Computed values

Crystal & Symmetry & System & Method & Remark & Result & experimental value \\
\hline
Ga5 In1 N6 & Cm & - & DFT (PBEsol) & - & electron effective mass 0.14 m0 & - \\
S1 Se1 Te1 Zn3 & Cm & ε = -2.4% along [010], all other strain components zero & HSE06@PBE & - & calculated minimum direct band gap 1.829 eV & - \\
Co3 Fe13 & P4/mmm & - & DFT (PBE) & - & atomic volume 11.5 Å³ per atom & - \\
Ru2IrCo & P3m1 & +1% biaxial strain in the (0001) plane & DFT (PBE) & - & D(E) averaged from about 0.4 eV below to about 0.4 eV above EF 1.047 states/eV per atom; spin polarization near the Fermi level -7.99 %; largest local magnetic moment (spin contribution) 1.795 μ_B; energy relative to the unstrained structure 4.887 meV/atom; avg. in-plane stress (+ = tension) 5.728 GPa & - \\
Bi1 Sb1 Se1 Te2 & - & freestanding sheet & DFT-LDA & - & calculated bandgap 0.67 eV & - \\
NaGe5 & P-421m & -1% uniaxial strain along [110] & DFT (PBEsol) & doubtful & energy relative to the unstrained structure 0.918 meV/atom & - \\
Cu3 Ni3 Sn2 & Pm & -1% [100] uniaxial strain & r2SCAN meta-GGA & - & atomic volume 13.1 Å³ per atom & - \\
RuNiAl2 & P4/mmm & - & SevenNet-l3i5 (machine-learned potential) & - & Hill shear modulus 41.29 GPa; Hill Young's modulus EH 114.8 GPa; elastic stiffness c11 256.4 GPa; elastic stiffness c12 140.7 GPa; elastic stiffness c13 140.0 GPa; elastic stiffness c33 210.9 GPa & - \\
Cu3 Ni1 Ru1 & I4mm & -0.8% equibiaxial strain in (110) & DFT (PBEsol) & - & D(E) averaged from about 0.2 eV below to about 0.2 eV above EF 0.999 states/eV per atom; energy relative to the unstrained structure 1.140 meV/atom; avg. in-plane stress (+ = tension) -1.812 GPa & - \\
Al2 Se4 Zn1 & C2 & - & HSEsol & - & calculated bandgap 3.05 eV & Al2 Se4 Zn1 (I-4): band gap 3.52 eV (13 K, optical energy gap) \\
Se2 Zr1 & - & freestanding sheet & DFT (PBEsol) & - & average distance from each atom to its closest neighbor 2.674 angstrom; geometric thickness (center to center of the outermost atoms) 3.157 angstrom; unit-cell parameter a 3.739 angstrom; mean distance between the zirconium site and the 6 closest atoms 2.674 angstrom & - \\
Pb2 Re1 Si2 Ta1 & C2/m & - & SevenNet-l3i5 (machine-learned potential) & - & atomic volume 18.2 Å³ per atom & - \\
Si5GeN8 & Pm & +1.5% biaxial strain in the (001) plane & r2SCAN meta-GGA & - & distance from Ge to its farthest first-shell neighbor 1.841 angstrom; εzz (z normal to the (001) plane) -1.078 % & - \\
Ba2 O6 Sn1 Ti1 & P4/mmm & under 2 GPa & DFT (PBEsol) & - & atomic volume 13.1 Å³ per atom & - \\
CoAl & Cm & +1% biaxial strain in the (010) plane & DFT (PBEsol) & - & unit-cell parameter a 8.957 angstrom; lattice parameter b 2.686 angstrom; cell parameter along the c axis 6.261 angstrom; mass per unit volume 5.973 g/cm3; average distance from each atom to its closest neighbor 2.439 angstrom; minimum first-shell distance around Co 2.418 angstrom & unstrained CoAl (B2, Pm-3m): density 6.14 g/cm³ (from lattice parameters) \\
Hf2 O6 Ti1 & P-3m1 & - & DFT (PBEsol) & - & directionally averaged hole effective mass (harmonic mean) 0.699 m0 & - \\